Computed values

| Formula | Space group | System | Theory | Remark | Result | experiment |
|---|---|---|---|---|---|---|
| monoclinic Na₆OS₈Si₃ | P2₁/c, #14 | - | HSE06 hybrid DFT | - | enthalpy of formation -1.30 eV per atom | - |
| hexagonal Ba₄Cl₂Ge₃S₉ | P6₃, #173 | - | r²SCAN+rVV10 | - | unit cell dimension a 9.787 Å; lattice constant c 12.058 Å | a = 9.82, c = 12.054 Å (hexagonal) |
| cubic iron vanadium oxide FeV₂O₄ | Fd3̄m, #227 | - | r²SCAN+D4 | - | rigidity modulus μ of the isotropic aggregate 67.1 GPa; orientation-averaged Young's modulus 182 GPa; orientation-averaged Poisson's ratio 0.353; stiffness matrix element C11 288 GPa; stiffness matrix element C12 164 GPa; stiffness matrix element C13 164 GPa | - |
| Cu3SbSe4 | I-42m | on the r2SCAN structure | mTASK | - | calculated electronic band gap 0.00 eV | band gap = 0.32 eV |
| NaCl-type SeYb | - | - | r²SCAN+rVV10 | - | compression modulus 60 GPa | bulk modulus = 61 GPa (298 K) |
| CSTi₂ MAX phase | - | - | HSEsol | - | enthalpy of formation -1.48 eV per atom | - |
| hexagonal O₆RbScSe₂ | P6₃mc, #186 | - | vdW-DF2 | - | enthalpy of formation -1.91 eV per atom | - |
| rhombohedral lutetium iron oxide LuFe₂O₄ | R3̄m, #166 | - | r²SCAN+rVV10 | - | cohesive energy 6.08 eV per atom | - |
| D022 Pd₃Ta | I4/mmm, #139 | - | r²SCANh | - | V/N 15.1 Å3/atom | volume = 15.01 Å³/atom (diffraction) |
| rocksalt NiO | - | - | vdW-DF2 | - | rigidity modulus μ of the isotropic aggregate 74.5 GPa; orientation-averaged Young's modulus 194 GPa; orientation-averaged Poisson's ratio 0.303; stiffness matrix element C11 280 GPa; stiffness matrix element C12 107 GPa; stiffness matrix element C13 107 GPa | shear modulus = 84 GPa (298 K, fully dense), Young's modulus = 231.9 GPa (single crystal, 298 K), Poisson's ratio = 0.28 (single crystal, 298 K), C11 = 271 GPa (298 K, ultrasonic), C12 = 125 GPa (298 K, ultrasonic) |
| olivine-type Al₂BeO₄ | - | r²SCAN-relaxed geometry | G0W0 from PBE | - | calculated electronic band gap 9.54 eV | band gap = 9.0 eV (single crystal, 300 K, estimate from VUV reflection and luminescence excitation spectra) |
| dhcp La | - | - | revPBE+D3 | - | net magnetization 0.00 Bohr magnetons per atom | - |
| cubic CaTiO3 | Pm-3m | - | optB86b-vdW | - | V/N 11.5 Å3/atom | CaTiO3 (Pnma): volume = 11.17 Å³/atom (298 K, diffraction) |
| rock-salt NaBr | Fm-3m | - | MS2 | - | stiffness matrix element C33 48.1 GPa; stiffness matrix element C44 11.2 GPa; stiffness matrix element C66 11.2 GPa | C44 = 9.98 GPa (cubic, single crystal, 300 K) |
| weissbergite (S₂SbTl) | - | - | GGA-PBE | of the electrons alone, at long wavelengths | refractive index (RI) 2.97; birefringence Δn 0.710 | - |
| heazlewoodite (Ni₃S₂) | - | - | r2SCAN meta-GGA | - | unit cell dimension a 5.682 Å; lattice constant c 7.045 Å | a = 5.746, c = 7.134 Å (heazelwoodite, rhombohedral) |
| cubic ytterbium titanium oxide Yb₂Ti₂O₇ | Fd3̄m, #227 | - | r²SCAN+rVV10 | - | calculated electronic band gap 0.70 eV | - |
| alpha-MnS | Fm3̄m, #225 | - | PBE0 | - | calculated minimum direct band gap 4.27 eV | - |
| tetragonal barium manganese arsenide BaMn₂As₂ | I4/mmm, #139 | - | HSEsol | - | unit cell dimension a 4.164 Å; lattice constant c 13.359 Å | a = 4.154, c = 13.415 Å (tetragonal ThCr2Si2-type, 10 K, neutron powder diffraction) |
| perovskite KZnF3 | Pm-3m | - | revPBE+D3 | - | enthalpy of formation -2.51 eV per atom | - |
| B3 BeTe | - | - | revPBE | - | εs 8.6 | - |
| hexagonal rhenium boride ReB₄ | P6₃/mmc, #194 | - | GGA-PBEsol | - | compression modulus 324 GPa | - |
| K3GdF6 | P21/c | - | BLYP | the highest of several in any direction | νLO(Γ) 409 1/cm | - |
| spinel CdCr₂Se₄ | Fd3̄m, #227 | - | BLYP | - | unit cell dimension a 11.071 Å | a = 10.755 Å (spinel) |
| L21 AlCu₂Mn | - | - | BLYP | - | unit cell dimension a 6.016 Å | a = 5.96 Å (bcc, 298 K) |
| orthorhombic praseodymium lutetium selenide PrLuSe₃ | Cmcm, #63 | based on the r²SCAN-rVV10 crystal structure | HSE06 hybrid DFT | 4f levels left out | calculated electronic band gap 1.08 eV | optical gap = 1.56 eV (at an unstated temperature, by diffuse reflectance) |
| zincblende MgS | - | - | revTPSS | - | V/N 22.9 Å3/atom | MgS (Fm-3m): volume = 17.61 Å³/atom (diffraction) |
| orthorhombic I₂O₆Pd | Pbca, #61 | - | RPBE | it relaxed far from the starting structure | unit cell dimension a 6.930 Å; b 7.248 Å; lattice constant c 15.259 Å | a = 5.839, b = 6.037, c = 15.071 Å (293 K, diffraction, on the paper's own axes) |
| Cr2O3 | R-3c | - | r²SCANh | - | compression modulus 242 GPa | bulk modulus = 222 GPa (eskolaite, isothermal, pressure derivative assumed 4, high-pressure XRD) |
| foordite (Nb₂O₆Sn) | - | r²SCAN-relaxed geometry | G0W0 from r²SCAN, plus r²SCAN's shift by spin-orbit coupling | - | calculated minimum direct band gap 3.19 eV | - |
| rhombohedral As | - | - | rVV10 | - | rigidity modulus μ of the isotropic aggregate 23.6 GPa; orientation-averaged Young's modulus 59.5 GPa; orientation-averaged Poisson's ratio 0.262; stiffness matrix element C11 113 GPa; stiffness matrix element C12 39.7 GPa; stiffness matrix element C13 30.0 GPa | Young's modulus = 75.8 GPa, C11 = 123.6 GPa (295 K, quoted from Pace et al.), C12 = 30.3 GPa (single crystal, ultrasonic pulse echo), C13 = 62.3 GPa (α-As) |
| CsCl-type TlI | Pm-3m | - | HSE06 hybrid DFT | - | calculated minimum direct band gap 2.71 eV | TlI (Cmcm): band gap = 2.79 eV |